Computed values

PtCu in P6̄m2, #187 was studied in DFT (PBE), where its formation energy per atom equals -0.14 eV/atom. Within HSE06@PBE, Ga₂PAs in P3m1, #156 (-1% biaxial strain in the (10-10) plane) is found to have a theoretical band gap Eg of 1.53 eV. Experiment gives unstrained GaP0.5As0.5 (alloy, F-43m) a band gap of 2.05 eV. In₈Te₃Se₃S₂ in Pm, #6 (+2% biaxial strain in the (001) plane) was studied in r²SCAN+D3(BJ), where its total energy per atom referenced to zero strain equals 5.724 meV/atom and its mean in-plane normal stress in the tension-positive convention equals 1.448 GPa. Within PET-OMat-S (machine-learned potential), a free-standing 2D crystal of CuTe (+4.5% biaxial strain in its plane) is found to have a minimum optical phonon frequency ω_min at the Γ point (imaginary modes negative) of 59.66 cm⁻¹. Within DFT (LDA), YScN₂ in P3m1, #156 (remark: doubtful: it includes the strain energy of another functional's geometry) is found to have a formation energy per atom of -2.12 eV/atom. Within rev-vdW-DF2, W₂SeTe₃ in P3m1, #156 is found to have a volume per atom of 24.2 A^3/atom. Within DFT (PBE), SrCaSnZrO₆ in F4̄3m, #216 is found to have a volume per atom of 14.0 A^3/atom. Within MS2, WTiO₄ in Pmn2₁, #31 (+1% biaxial strain in the (001) plane) is found to have a N(E) within ~0.4 eV of EF of 0.393 states/eV per atom. Within PBE+D3, SiO₂ in P6₂22, #180 is found to have a theoretical direct gap Eg,dir of 5.679 eV. Experimentally, SiO2 (P42/mnm) has an optical gap of 8.75 eV (single crystal, 290 K, optical absorption threshold). Within DFT (LDA), PbSiGe₂ in P3m1, #156 is found to have an electronic density of states at the Fermi level N(EF) of 0.235 states/eV per atom and a mean magnitude of the group velocity on the Fermi surface of 4.357 10⁵ m/s. dhcp Pd in P63/mmc (started as P63/mmc) was studied in DFT (PBE), where its volume per atom equals 15.3 A^3/atom. Experiment gives Pd (Fm-3m) a volume of 14.71 Å³/atom (diffraction). rhombohedral Sb2Se3 in R-3m was studied in optB88-vdW, where its VRH shear modulus G equals 23.00 GPa, its E_VRH equals 57.85 GPa, its elastic tensor component C11 equals 87.85 GPa, its elastic tensor component C12 equals 24.64 GPa, its elastic tensor component C13 equals 25.93 GPa and its elastic tensor component C33 equals 45.81 GPa.